Simulation summary

| Compound | Symmetry | System | Method | Remark | V/N [Å³ per atom] | observed |
|---|---|---|---|---|---|---|
| Bi2InGaO6 | P-6m2 | external pressure of 6 GPa | DFT (PBEsol) | - | 13.8 | - |
| In2Ga3AlAs6 | P3m1 | - | DFT (PBEsol) | - | 24.6 | - |
| WS2 | P63/mmc | - | PET-MAD-S 1.6+D3(BJ) (machine-learned potential) | - | 18.0 | volume 17.68 Å³/atom (diffraction) |
| KCoSe2 | C2/c | - | DFT (PBEsol) | not the ground state | 23.9 | - |
| Y2ScInN4 | I-4m2 | +3% biaxial strain parallel to (001) | DFT (PBE) | - | 14.1 | - |
| Bi2Te3-type In2Te3 | - | - | rev-vdW-DF2 | - | 30.8 | In2Te3 (F-43m): volume 35.18 Å³/atom (diffraction) |
| PtNiGa2 | P4/mmm | +1.2% biaxial strain parallel to (001) | DFT (PBEsol) | - | 13.3 | - |
| Ti2SiGe | P-6m2 | - | DFT-LDA | - | 16.5 | - |
| ScAlO3 | R3m | uniaxially strained by +1% along [11-20] | rigid-ion Morse (force field) | - | 10.3 | unstrained ScAlO3 (Pnma): volume 9.30 Å³/atom (293 K, diffraction) |
| dolomite-type BaB2TiO6 | R-3 | uniaxially strained by +2% along [0001] | SevenNet-0 (machine-learned potential) | - | 12.6 | unstrained BaB2TiO6 (R-3): volume 11.92 Å³/atom (diffraction) |
| A15 Mo3Pt | Pm-3n | - | DFT (PBE) | - | 15.7 | volume 15.50 Å³/atom (diffraction) |
| NbWSi4 | F222 | - | PET-MAD-S 1.6 (machine-learned potential) | - | 13.8 | - |
| NbCrN | P4/nmm | -0.5% biaxial strain parallel to (001) | DFT (r2SCAN) | - | 11.0 | unstrained NbCrN (P4/nmm): volume 11.36 Å³/atom (diffraction) |
| Ga3PAsSb | Imm2 | - | DFT (PBEsol) | - | 23.6 | - |
| ordered Ge0.5Si0.5O2 | P21/c | - | PET-OMAD-S (machine-learned potential) | - | 8.0 | - |
| kesterite Cu2ZnSnSe4 | - | +1.5% biaxial strain parallel to (001) | PW91 | - | 24.4 | unstrained Cu2ZnSnSe4 (I-42m): volume 22.93 Å³/atom (diffraction) |